NdScO3 (Pnma) | r²SCAN shifted to the HSE06 gap | n(0): 2.03 | ε∞: 4.13 | refractive index at a wavelength of 589 nm: 2.07 | Δn (long-wavelength limit): 0.047 | Δn at 589 nm: 0.050 | Abbe no.: 43; vs experiment: NdScO3 (Pnma): refractive index 2.15 (film, ellipsometry at 400 nm)
AlInSe₃ (Cmc2₁, no. 36) | r²SCAN+rVV10 shifted to the HSE06 gap | n(0): 2.63 | ε∞: 6.93 | refractive index at a wavelength of 589 nm: 2.95 | Δn (long-wavelength limit): 0.087 | Δn at 589 nm: 0.048 | direct absorption onset at α = 1 μm⁻¹: 2.22 eV
K3Mn2Br3Cl4 (Immm) | r²SCAN+U+rVV10 shifted to the HSE06 gap | n(0): 1.74 | ε∞: 3.01 | refractive index at a wavelength of 589 nm: 1.77 | Δn (long-wavelength limit): 0.029 | Δn at 589 nm: 0.034 | Abbe no.: 32
NpRb₂Cl₆ (Fm-3m, no. 225) | r²SCAN+rVV10 shifted to the HSE06 gap | n(0): 1.71 | ε∞: 2.92 | refractive index at a wavelength of 589 nm: 1.74 | Abbe no.: 38 | direct absorption onset at α = 1 μm⁻¹: 3.79 eV | theoretical offset of the absorption onset above the band gap: 0.20 eV
C8H11NO7 (P-1) | r²SCAN+rVV10 shifted to the HSE06 gap | n(0): 1.78 | ε∞: 3.17 | refractive index at a wavelength of 589 nm: 1.86 | Δn (long-wavelength limit): 0.426 | Δn at 589 nm: 0.525 | direct absorption onset at α = 1 μm⁻¹: 3.24 eV
C8H18BrLiN2O4 (Fdd2) | r²SCAN+rVV10 shifted to the HSE06 gap | n(0): 1.57 | ε∞: 2.47 | refractive index at a wavelength of 589 nm: 1.59 | Δn (long-wavelength limit): 0.028 | Δn at 589 nm: 0.029 | Abbe no.: 50
Ni₃Cs₂Te₄ (Fmmm, no. 69) | r²SCAN+rVV10 shifted to the HSE06 gap | n(0): 2.78 | ε∞: 7.75 | refractive index at a wavelength of 589 nm: 3.68 | Δn (long-wavelength limit): 0.156 | Δn at 589 nm: 0.394 | direct absorption onset at α = 1 μm⁻¹: 2.02 eV
C₁₈H₁₄ClNO₃ (P2₁, no. 4) | r²SCAN+rVV10 shifted to the HSE06 gap | n(0): 1.77 | ε∞: 3.13 | refractive index at a wavelength of 589 nm: 1.81 | Δn (long-wavelength limit): 0.121 | Δn at 589 nm: 0.130 | Abbe no.: 24
GaK₂CsBr₄ (Cmcm, no. 63) | r²SCAN+rVV10 shifted to the HSE06 gap | n(0): 1.78 | ε∞: 3.17 | refractive index at a wavelength of 589 nm: 1.84 | Δn (long-wavelength limit): 0.039 | Δn at 589 nm: 0.051 | Abbe no.: 17
Tl₃LiTe₂S₆ (C2/m, no. 12) | r²SCAN shifted to the HSE06 gap + SOC | n(0): 4.19 | ε∞: 17.5 | refractive index at a wavelength of 589 nm: 4.85 | Δn (long-wavelength limit): 0.367 | Δn at 589 nm: 0.350 | direct absorption onset at α = 1 μm⁻¹: 0.89 eV
β-potassium sulphate | r²SCAN shifted to the HSE06 gap | n(0): 1.54 | ε∞: 2.38 | refractive index at a wavelength of 589 nm: 1.55 | Δn (long-wavelength limit): 0.006 | Δn at 589 nm: 0.006 | Abbe no.: 86; vs experiment: refractive index 1.494 (arcanite, at 589 nm), size of the birefringence 0.004
Cr₄AlCuTe₈ (F-43m, no. 216) | r²SCAN+rVV10 shifted to the HSE06 gap | n(0): 3.60 | ε∞: 13.0 | refractive index at a wavelength of 589 nm: 3.86 | direct absorption onset at α = 1 μm⁻¹: 1.11 eV | theoretical offset of the absorption onset above the band gap: 0.39 eV | direct absorption onset at α = 10 μm⁻¹: 1.57 eV